Computed values

tetragonal NaAlSi (P4/nmm)
functional: WC
volume: 20.7 Å³ per atom
measured: volume = 21.03 Å³/atom (diffraction)

tetragonal La2SnPbO2 (P4mm)
functional: DFT-PBEsol
volume: 23.1 Å³ per atom

orthorhombic V2PdNi (Cmmm)
functional: DFT-PBEsol
volume: 12.5 Å³ per atom

monoclinic InAl2Ga3Te3Se3 (Cm)
functional: r²SCAN+D3(BJ)
volume: 28.8 Å³ per atom

monoclinic In2GaAl2BAs6 (Cm)
functional: DFT-HSE06
volume: 22.8 Å³ per atom

Hf3Zr2S6Te4 (Cm)
functional: r²SCAN+D3(BJ)
volume: 26.3 Å³ per atom

rhombohedral Ba2BiSbO6 (R-3)
functional: DFT-PBEsol
volume: 15.6 Å³ per atom
measured: volume = 15.66 Å³/atom (diffraction)

orthorhombic InGa2Sb3 (Cmc2_1)
functional: DFT-HSE06
volume: 30.9 Å³ per atom

LaScNi2Si2 (P-3m1)
functional: DFT-PBEsol
volume: 17.1 Å³ per atom

LaPdSn (P-62m)
functional: PET-OMat-S (machine-learned potential)
volume: 24.3 Å³ per atom

trigonal EuAl2Ge2 (P-3m1)
functional: DFT-PBEsol
volume: 21.4 Å³ per atom
measured: volume = 22.51 Å³/atom (293 K, diffraction)

rhombohedral YBiC3N6 (R3c)
functional: DFT-PBEsol
volume: 16.8 Å³ per atom

Ta5Pd (P-1)
functional: HSE12s
volume: 17.5 Å³ per atom

rhombohedral TaRuCu3Pt (R3m)
functional: DFT-PBEsol
volume: 13.3 Å³ per atom

tetragonal Sn2CdS3 (I4/mmm)
functional: DFT (LDA)
volume: 22.1 Å³ per atom

monoclinic Ni2ZnSn4 (C2/m)
functional: HISS
volume: 19.1 Å³ per atom

CsKIn2O2 (P1)
functional: DFT (LDA)
volume: 23.7 Å³ per atom

tetragonal RuCo2Ga4 (I4/mmm)
functional: DFT-PBEsol
volume: 13.7 Å³ per atom

monoclinic La8P4Se2S (C2/m)
functional: r²SCAN+D4
volume: 29.0 Å³ per atom

Ir4AgCu (Amm2)
functional: DFT-HSE06
volume: 14.2 Å³ per atom

tetragonal Cu4ZrS4 (I-42m)
functional: MACE-MPA-0 (machine-learned potential)
volume: 18.7 Å³ per atom

monoclinic MgZn3SSe3 (Cm)
functional: DFT-HSE06
volume: 23.1 Å³ per atom

Au3In5Sn (Imm2)
functional: DFT-r2SCAN
volume: 24.0 Å³ per atom

monoclinic Zr4MoW3Si4 (C2/m)
functional: DFT-PBEsol
volume: 16.9 Å³ per atom

tetragonal Fe4Rh5Zn (P4/mmm)
functional: PET-OMat-S (machine-learned potential)
volume: 13.6 Å³ per atom

orthorhombic IrRh2Co4 (Imm2)
functional: DFT-r2SCAN
remark: doubtful
volume: 12.4 Å³ per atom

tetragonal Sc2PdSi2 (P4/mbm)
functional: DFT-PBEsol
volume: 16.5 Å³ per atom

orthorhombic Pd2Ni3PtSi4 (Amm2)
functional: DFT-r2SCAN
volume: 12.6 Å³ per atom

orthorhombic CsYHgSe3 (Cmcm)
functional: DFT-r2SCAN
volume: 32.0 Å³ per atom
measured: volume = 30.65 Å³/atom (153 K, diffraction)

MoWAu4 (Amm2)
functional: MACE-MPA-0 (machine-learned potential)
volume: 16.8 Å³ per atom

hexagonal La3PuBr12 (P-6)
functional: PET-OMat-S (machine-learned potential)
volume: 31.8 Å³ per atom

rhombohedral Ca4N2ClI (R-3m)
functional: DFT-PBEsol
volume: 20.2 Å³ per atom